Simulation summary

Y2S2Se (P-3m1) by PBE+D3(BJ) → volume 32.1 Å³/atom
LuO₈Ta₂Y (C2) by DFT (PBE) (remark: doubtful) → mean electron mass 1.47 m_e
As₂Se₃ (arsenic triselenide), two-dimensional crystal by DFT (PBEsol) → ionization energy 5.22 eV
Mo₂Si₄Ta₃Zr₃ (Amm2) by revPBE → density of states within about 0.4 eV of the Fermi level 0.652 states/eV per atom
Co₂Nb₃NiRu₆ (Pmm2), at 4 GPa by DFT (PBE) → density of states within about 0.4 eV of the Fermi level 0.998 states/eV per atom
cubic barium stannate (Pm3̄m), uniaxially strained by -1% along [001] by CHGNet 0.3.0+D3(BJ) (machine-learned potential) → volume 14.3 Å³/atom; vs measured: unstrained BaSnO3 (Pm-3m): volume = 13.87 Å³/atom (diffraction)
HfN₄TiZr₂ (C2/m), uniaxially strained by +2% along [001] by DFT (PBEsol) → volume 11.2 Å³/atom
CdS (P63mc) by DFT (PBEsol) → mean electron mass 0.11 m_e; vs measured: CdS (phase not stated): electron mass = 0.2 m_e (isotropic)
GeO₈SiSn₂ (Cmm2) by r2SCAN meta-GGA → hole mass (harmonic mean over directions) 1.519 m_e, shear modulus (Hill average) 129.4 GPa, Young's modulus (Hill average) 327.9 GPa, Poisson's ratio (Hill average) 0.267, longitudinal speed of sound in a polycrystal 8.036 km/s
AsIn₂N (R3m) by DFT (PBE) → density of states within about 0.2 eV of the Fermi level 0.196 states/eV per atom
CuAu-ordered Ga₀.₅Al₀.₅N, biaxially strained by +3% in the (110) plane by PBE+D3(BJ) → volume 11.5 Å³/atom
Al₂O₆ScY (I4̄2m) by rVV10+U → hole mass (harmonic mean over directions) 1.062 m_e
GeHfSi₃Ti (C2), uniaxially strained by +0.5% along [100] by DFT (PBEsol) → lattice constant a 4.962 Å, lattice constant b 8.439 Å, lattice constant c 5.023 Å, density 6.954 g/cm³, mean distance to the nearest neighbour 2.597 Å, shortest distance from Ge to its first shell of neighbours 2.591 Å
diamond cubic silicon (Fd3̄m) by modified Tersoff (force field) → shear modulus (Hill average) 68.91 GPa, Young's modulus (Hill average) 168.3 GPa, energy relative to the C2/m structure -111.6 meV/atom, Poisson's ratio (Hill average) 0.221, Vickers hardness (empirical estimate) 10.41 GPa, longitudinal speed of sound in a polycrystal 9.097 km/s; vs measured: shear modulus = 66.6 GPa (isotropic aggregate from single-crystal elastic constants), Young's modulus = 160 GPa (300 K, nominal value), Poisson's ratio = 0.22 (polycrystal, polysilicon), Vickers hardness = 1100 kgf/mm², longitudinal speed of sound = 9.04 km/s
OsPTi (P6̄2m) by r2SCAN meta-GGA → lattice constant a 6.236 Å, lattice constant c 3.708 Å, density 10.73 g/cm³, mean distance to the nearest neighbour 2.453 Å, shortest distance from Os to its first shell of neighbours 2.370 Å, longest distance from Os to its first shell of neighbours 2.930 Å; vs measured: a = 6.285, c = 3.625 Å (powder X-ray diffraction)
Sr3ZrTiRuO9 (P3m1) by LDA+U → calculated band gap 0.00 eV
cubic lead zirconate by DFT (PBEsol) → mean electron mass 0.27 m_e
Al₃NPSb (P3m1) by DFT (PBEsol) → volume 18.9 Å³/atom
BiGe₂Sb₃Te₈ (Cm) by DFT-LDA → volume 29.2 Å³/atom
hieratite (potassium hexafluorosilicate) by DFT (PBE) → calculated band gap 7.54 eV; vs measured: optical gap = 9.6 eV (powder, 7.3 K, exciton peak in synchrotron VUV luminescence excitation spectrum)
O₂PbZn (P4mm), uniaxially strained by -0.8% along [110] by vdW-DF-cx (remark: doubtful: it relaxed to a cell whose proportions differ from the given one's by over 8%) → volume 15.0 Å³/atom
PbBi (C2/m), -0.5% uniaxial strain along [100] by DFT (PBE) → lattice constant a 15.85 Å, lattice constant b 4.758 Å, lattice constant c 7.448 Å, density 9.880 g/cm³, mean distance to the nearest neighbour 3.196 Å, shortest distance from Pb to its first shell of neighbours 3.160 Å
Ge (germanium) (I4/mmm) by DFT (PBEsol) → volume 24.2 Å³/atom; vs measured: Ge (Fd-3m): volume = 22.63 Å³/atom (diffraction)
AsIrPPb (P3m1) by DFT (PBEsol) → volume 23.8 Å³/atom
CoRu2Ni (Cm) by SevenNet-l3i5 (machine-learned potential) → lowest optical phonon at the zone centre (negative if imaginary) 85.59 cm⁻¹
zinc-blende indium phosphide, uniaxially strained by +0.8% along [001] by Vashishta (force field) (remark: without LO-TO splitting) → top optical phonon 319 cm-1; vs measured: InP (F-43m): highest zone-centre phonon = 304 cm⁻¹ (at room temperature, by Raman scattering, on a single crystal)
ordered Cd₀.₅Mg₀.₅S (P6̄m2) by PET-OMAD-S (machine-learned potential) (remark: doubtful: it includes the strain energy of another functional's geometry) → energy of formation -0.78 eV/atom
ordered Hg₀.₅Zn₀.₅S (P6₃mc) by r2SCAN meta-GGA → hole mass (harmonic mean over directions) 0.282 m_e
HfNBr (hafnium nitride bromide), two-dimensional crystal, +3% equibiaxial in-plane strain by PBE0@PBE → electron affinity 3.65 eV
Cd₂O₆SnTi (R3) by GLLB-SC → hole mass (harmonic mean over directions) 1.534 m_e
ordered Cd₀.₈Hg₀.₂S (P6₃mc) by DFT (PBEsol) → energy of formation -0.53 eV/atom
CdGeP₂ (cadmium germanium phosphide) (R3m), biaxially strained by -1.5% in the (0001) plane by PET-OMat-S (machine-learned potential) → energy relative to the unstrained cell 4.034 meV/atom, mean in-plane stress, positive in tension -1.774 GPa